Calculated properties

We ran r2SCAN meta-GGA on tetragonal Fr2RbNbTe4 (No. 121) and found that its r2SCAN Eg w/o SOC is 1.47 eV.

When monoclinic ZrSnF6 (No. 13) is calculated with r2SCAN meta-GGA, the r2SCAN Eg w/o SOC is 4.27 eV.

When rhombohedral BiSbTeSe2 (No. 160) is calculated with r2SCAN meta-GGA, the r2SCAN Eg w/o SOC is 0.60 eV. In the lab, BiSbTeSe2 (alloy, R-3m) shows a band gap of 0.16 eV (300 K, onset of infrared transmittance).

We ran r2SCAN meta-GGA on cubic TaFeRuGa (No. 216) and found that its r2SCAN Eg w/o SOC is 0.28 eV.

We ran r2SCAN meta-GGA on K2Pb3F8 (C2/m) and found that its r2SCAN Eg w/o SOC is 3.66 eV.

We ran r2SCAN meta-GGA on monoclinic Cs2K3NaBr6 (No. 12) and found that its r2SCAN Eg w/o SOC is 4.87 eV.

When HF (Cmcm) is calculated with r2SCAN meta-GGA, the r2SCAN Eg w/o SOC is 8.23 eV.

When tetragonal NaLuCr2O8 (No. 119) is calculated with r2SCAN meta-GGA, the r2SCAN Eg w/o SOC is 2.39 eV.

When trigonal Y2H2TeSe (No. 164) is calculated with r2SCAN meta-GGA, the r2SCAN Eg w/o SOC is 2.08 eV.

When trigonal Na2Ti(PO4)2 (No. 147) is calculated with r2SCAN meta-GGA, the r2SCAN Eg w/o SOC is 3.36 eV.

We ran r2SCAN meta-GGA on BaBeAsH (P4/nmm) and found that its r2SCAN Eg w/o SOC is 1.24 eV.

When Ca2AcBiO6 (R3) is calculated with r2SCAN meta-GGA, the r2SCAN Eg w/o SOC is 2.34 eV.

When Na2CaGeCl6 (R3) is calculated with r2SCAN meta-GGA, the r2SCAN Eg w/o SOC is 4.39 eV.

We ran r2SCAN meta-GGA on Rb2PbMgCl6 (Fm-3m) and found that its r2SCAN Eg w/o SOC is 4.36 eV.

When monoclinic Sr5Ti2N6 (No. 15) is calculated with r2SCAN meta-GGA, the r2SCAN Eg w/o SOC is 2.04 eV.

We ran r2SCAN meta-GGA on orthorhombic CoS2 (No. 62) and found that its r2SCAN Eg w/o SOC is 0.13 eV. When CoS2 (Pa-3) is measured, the band gap is 0 eV (a metal, no gap).

We ran r2SCAN meta-GGA on trigonal C6H15SSb (No. 159) and found that its r2SCAN Eg w/o SOC is 4.10 eV.

We ran r2SCAN meta-GGA on trigonal RbLaZnBr6 (No. 163) and found that its r2SCAN Eg w/o SOC is 4.03 eV.

We ran r2SCAN meta-GGA on rhombohedral Li2PbHgBr6 (No. 146) and found that its r2SCAN Eg w/o SOC is 2.38 eV.

We ran r2SCAN meta-GGA on cubic BaSrYBiO6 (No. 216) and found that its r2SCAN Eg w/o SOC is 2.97 eV.

When triclinic C14H15FN2O2S (No. 2) is calculated with r2SCAN meta-GGA, the r2SCAN Eg w/o SOC is 3.14 eV.

When CaWON2 (Pmc21) is calculated with r2SCAN meta-GGA, the r2SCAN Eg w/o SOC is 1.77 eV.

When LaPaSi2O8 (I-4m2) is calculated with r2SCAN meta-GGA, the r2SCAN Eg w/o SOC is 3.18 eV.

When LaAcN2 (R-3m) is calculated with r2SCAN meta-GGA, the r2SCAN Eg w/o SOC is 0.11 eV.

When tetragonal BeCdSi2P4 (No. 82) is calculated with r2SCAN meta-GGA, the r2SCAN Eg w/o SOC is 1.63 eV.

We ran r2SCAN meta-GGA on orthorhombic Lu(CO3)(OH) (No. 19) and found that its r2SCAN Eg w/o SOC is 5.96 eV.

When monoclinic Li4PdSnO6 (No. 5) is calculated with r2SCAN meta-GGA, the r2SCAN Eg w/o SOC is 2.30 eV.

When TlRhBr6 (C2/m) is calculated with r2SCAN meta-GGA, the r2SCAN Eg w/o SOC is 1.20 eV.

We ran r2SCAN meta-GGA on orthorhombic Rb4BaSi3O9 (No. 40) and found that its r2SCAN Eg w/o SOC is 4.89 eV.

We ran r2SCAN meta-GGA on monoclinic C26H30N4O9 (No. 5) and found that its r2SCAN Eg w/o SOC is 2.68 eV.

When tetragonal NaAcO2 (No. 141) is calculated with r2SCAN meta-GGA, the r2SCAN Eg w/o SOC is 2.71 eV.

We ran r2SCAN meta-GGA on orthorhombic La3BiSe6 (No. 36) and found that its r2SCAN Eg w/o SOC is 1.65 eV.